Calculated properties

compound; symmetry; functional; atomic volume [Å3/atom]; measured
CsNaTiO3; Cmcm; r2SCANh; 16; -
L10 FeNi; No. 123; DFT-LDA; 10; volume 11.49 Å³/atom (diffraction)
PtNiSi; P42/mmc; GGA-PBEsol; 14; -
HfNbTiN3; P312; r2SCAN+rVV10; 11; -
hcp In; No. 194; r2SCAN meta-GGA; 27; In (I4/mmm): volume 25.49 Å³/atom (diffraction)
Mg₂Se₃Sr; No. 71; vdW-DF2; 26; -
BaN₂Si; No. 122; WC; 14; BaN2Si (Cmce): volume 15.09 Å³/atom (150 K, diffraction)
As₃LiSi₂; No. 44; GGA-PBEsol; 21; -